r²SCAN run on Pb2LaNbO6 (space group Pmm2), -3% axial strain in the [001] direction finished: average volume per atom = 17.2 Å³/atom
SevenNet-l3i5 (machine-learned potential) run on VCrRu2N4 (space group P3m1) (remark: doubtful: it relaxed to a cell whose proportions differ from the given one's by over 8%) finished: heat of formation = -0.09 eV/atom
GGA-PBE run on Heusler LiAg2Sn finished: DOS near EF (about ±0.2 eV) = 0.228 states/eV per atom, ⟨vF⟩ = 12.16 10⁵ m/s
LDA run on In4GaP5 (space group Cm), -3% biaxial strain in the (010) plane finished: reciprocal of the direction-averaged inverse hole effective mass = 0.169 m_0, E_strain = 19.83 meV per atom, average of the two in-plane principal stresses (tension taken as positive) = -4.466 GPa
SevenNet-l3i5 (machine-learned potential) run on ordered Mg0.5Zn0.5Al2O4 (space group F-43m) finished: heat of formation = -2.81 eV/atom
r²SCAN run on TaPtS3Se, sheet, isotropic in-plane strain of -2% (remark: doubtful) finished: vacuum work function = 4.98 eV
r²SCAN run on SnSi5Ge6 (space group P3m1), (0001) in-plane biaxial strain of +3% finished: E_strain = 22.84 meV per atom, average of the two in-plane principal stresses (tension taken as positive) = 5.114 GPa
r²SCAN run on Ga6TeSe2S3, sheet, uniaxially strained by -0.8% along a shortest lattice vector finished: mean nearest-neighbour (NN) spacing = 2.416 Å, thickness between the outermost atoms = 4.867 Å, distance from selenium to the closest atom in its first coordination shell = 2.429 Å, maximum first-shell Se–neighbour separation r_max = 2.436 Å, in-plane lateral strain = 0.204 %
GGA-PBE run on InLiS (space group P4/mmm) finished: bulk modulus B0 = 30 GPa
r²SCAN run on Mg2Zn5O7 (space group R3m), +0.5% biaxial strain in the (10-10) plane finished: E_strain = 0.331 meV per atom, average of the two in-plane principal stresses (tension taken as positive) = 0.984 GPa
PW91 run on cubic perovskite SrZrO3, at p = 7.5 GPa finished: average volume per atom = 13.8 Å³/atom [expt.: SrZrO3 (Pnma) at ambient pressure: volume 13.79 Å³/atom (diffraction)]
GGA-PBE run on RhPtPb4 (space group Cmme), +1% uniaxial strain along [100] finished: E_strain = 0.540 meV per atom, σ (uniaxial, tension positive) = 0.766 GPa